r2SCAN+D3(BJ) predicts that InAlO3 (R3m, #160) has a volume of 12 Å³/atom.

MS2 gives ZrWSi4 (F222, #22) a volume of 15 Å³/atom.

GGA-PBEsol predicts that Cu2AlGaO4 (P-3m1) has a volume of 10 Å³/atom.

PBE+U predicts that Ca4Fe9O17 (C2, #5) has a volume of 12 Å³/atom.

GFN1-xTB (tight binding) gives Ga5AlAs6 (P3m1, #156) a volume of 24 Å³/atom.

PET-OMat-S (machine-learned potential) predicts that corundum (Al2O3) (under 12 GPa) has a volume of 8 Å³/atom. In the lab, Al2O3 (R-3c) at ambient pressure shows a volume of 8.47 Å³/atom (diffraction).

PET-OMAD-S (machine-learned potential) predicts that TaNbN2 (P-6) has a volume of 11 Å³/atom.

GGA-PBE gives Tl9Sb2AsS9 (P3m1) (+3% biaxial strain in the (11-20) plane) a volume of 31 Å³/atom.